Calculated properties

We ran DFT-PBEsol on Ba₂PbSn₃O₉ [No. 123] (uniaxial strain ε = +3% along [100]) (remark: doubtful) and found that its directionally averaged hole effective mass (harmonic mean) is 1.085 m₀.
When Rh₅Ga₂As [No. 55] is calculated with DFT-r2SCAN, the electronic density of states near the Fermi level (within about 0.4 eV) is 0.518 states/eV per atom.
We ran DFT (LDA) on W2MnFe [P4/mmm] (remark: doubtful: it includes the strain energy of another functional's geometry) and found that its heat of formation is 0.18 eV atom⁻¹.
We ran DFT-PBEsol on Co₂GeSi [No. 4] (uniaxial strain ε = +1.2% along [001]) and found that its mean atomic volume is 11.3 Å³/atom.
We ran PET-OMat-S (machine-learned potential) on CuPt-ordered Ga₂PAs [No. 160] (uniaxial strain ε = +1.6% along [0001]) and found that its mean atomic volume is 22.5 Å³/atom.
When HgZnSiSe₂S₂ [No. 81] (+3% equibiaxial strain in (110), other strain components zero) is calculated with DFT-PBEsol, the conduction-band effective mass is 0.18 m₀.
When Pb2ZrGeO6 [Amm2] (-1.2% biaxial strain in the (100) plane) is calculated with DFT-HSE06, the calculated Eg^dir is 3.585 eV.
When GaAl₂InO₆ [No. 146] is calculated with DFT-PBEsol (remark: doubtful), the directionally averaged hole effective mass (harmonic mean) is 1.853 m₀.
When LaPd₂Si₂ [No. 139] is calculated with SevenNet-0 (machine-learned potential), the heat of formation is -0.95 eV atom⁻¹.
When AgSeVO5 [Pbcm] is calculated with DFT-PBEsol, the directionally averaged hole effective mass (harmonic mean) is 3.190 m₀.
When unstrained GaN (hexagonal, P63mc) is measured, the density is 6.1 g/cm³ (293 K). We ran DFT-PBE on rock-salt GaN [Fm-3m] (-0.8% uniaxial strain along [111]) and found that its lattice constant a is 4.260 Å, its volumetric mass density is 7.194 g/cc, its average nearest-neighbor distance is 2.130 Å, its shortest N–neighbor distance in the first coordination shell is 2.130 Å, its largest N–ligand distance in the first coordination shell is 2.130 Å and its ⟨ε⊥⟩ is 0.109 %.
We ran PBE+D3(BJ) on TiNbS₄ [No. 187] and found that its mean atomic volume is 18.5 Å³/atom.
When Fe4PtNi3 [C2/m] is calculated with PET-OMat-S (machine-learned potential), the G_VRH is 89.38 GPa and the aggregate Young's modulus Y (VRH) is 228.4 GPa.
In experiments on NbN (phase not stated), the formation enthalpy is -236.4 kJ/mol (298.15 K). We ran revPBE on delta-niobium nitride (remark: doubtful: it includes the strain energy of another functional's geometry) and found that its heat of formation is -0.83 eV atom⁻¹.
Experiment gives NaMnAs (P4/nmm) a density of 4.09 g/cm³ (Cu2Sb type, measured density) and a = 4.199 Å (powder, 14 K, neutron diffraction). We ran DFT-PBE on NaMnAs [P4/nmm] (remark: not the ground state) and found that its volumetric mass density is 4.577 g/cc, its average nearest-neighbor distance is 2.613 Å, its lattice constant a is 3.869 Å, its lattice parameter c is 7.408 Å and its average nearest-neighbor distance at the 4-coordinate As site is 2.439 Å.
When TiSiO4 [Cmmm] (-1.5% biaxial strain in the (001) plane) is calculated with DFT-PBEsol, the lowest optical phonon frequency at Γ (imaginary shown as negative) is 125.3 cm^-1.
When TlGaSe2 [I222] (+1% uniaxial strain along [010]) is calculated with HSE06@PBE, the calculated Eg^dir is 1.088 eV.
When GaAlAsSb [No. 160] is calculated with DFT-PBE, the heat of formation is -0.23 eV atom⁻¹.
We ran rSCAN on C15 ScAl2 [Fd-3m] and found that its electronic density of states near the Fermi level (within about 0.2 eV) is 0.553 states/eV per atom.
When LuGaAl₂O₆ [No. 146] is calculated with MACE-MPA-0 (machine-learned potential), the heat of formation is -2.99 eV atom⁻¹.
We ran RPBE on CdZnSc4O8 [F-43m] and found that its heat of formation is -2.82 eV atom⁻¹.
As measured, unstrained PbF2 (Pnma) has a refractive index of 1.847 (at 589 nm, cation coordination 9, mean if anisotropic). As measured, unstrained PbF2 (phase not stated) has an electronic permittivity of 3.08. When α-lead fluoride (+3.6% equibiaxial strain in (001), other strain components zero) is calculated with DFT-PBEsol, the lowest optical phonon frequency at Γ (imaginary shown as negative) is 26.94 cm^-1, the average ε∞ is 3.536 and the orientationally averaged refractive index in the long-wavelength limit is 1.881.
When WMoN₂ [No. 44] (uniaxial strain ε = +0.5% along [100]) is calculated with DFT-PBEsol, the total energy per atom referenced to zero strain is 0.373 meV/atom and the stress along the uniaxial loading direction (positive for tension) is 2.648 GPa.
When ZrTiNbN₃ [No. 107] is calculated with PET-OMat-S (machine-learned potential), the mean atomic volume is 11.1 Å³/atom.
We ran PET-OMAD-S (machine-learned potential) on PbFCl-type zirconium oxysulfide (uniaxial [110] strain of -3%, laterally clamped) and found that its lowest optical phonon frequency at Γ (imaginary shown as negative) is 165.0 cm^-1.
When a nanosheet of MoReSe₄ (isotropic in-plane strain of -0.75%) is calculated with DFT-PBEsol, the average nearest-neighbor distance is 2.503 Å, the height difference Δz between the highest and lowest atoms is 3.609 Å, the shortest Se–neighbor distance in the first coordination shell is 2.486 Å and the largest Se–ligand distance in the first coordination shell is 2.572 Å.
When YZn (Pm-3m) is measured, the volume is 22.90 Å³/atom (diffraction). When B2 YZn is calculated with WC, the mean atomic volume is 21.7 Å³/atom.
We ran r2SCAN+D3(BJ) on HfSn₃S₈ [No. 12] ((100) biaxial strain, ε = +0.5%) and found that its directionally averaged hole effective mass (harmonic mean) is 0.730 m₀, its total energy per atom referenced to zero strain is 0.523 meV/atom and its direction-averaged in-plane stress σip (positive for tension) is 0.797 GPa.
When SiO2 [P3221] (at 9 GPa) is calculated with BKS (force field), the relative enthalpy ΔH (vs. rutile phase) is 283.9 meV/atom.
We ran DFT-PBEsol on LiAg₇ [No. 225] and found that its bulk modulus B is 101 GPa.
When BaSr₂Ti₃O₉ [No. 164] is calculated with DFT-r2SCAN (remark: doubtful), the directionally averaged hole effective mass (harmonic mean) is 1.166 m₀.
We ran DFT-PBE on Ga2AsSb [P3m1] and found that its lattice constant a is 4.223 Å, its lattice parameter c is 6.966 Å, its volumetric mass density is 5.187 g/cc and its average nearest-neighbor distance is 2.549 Å.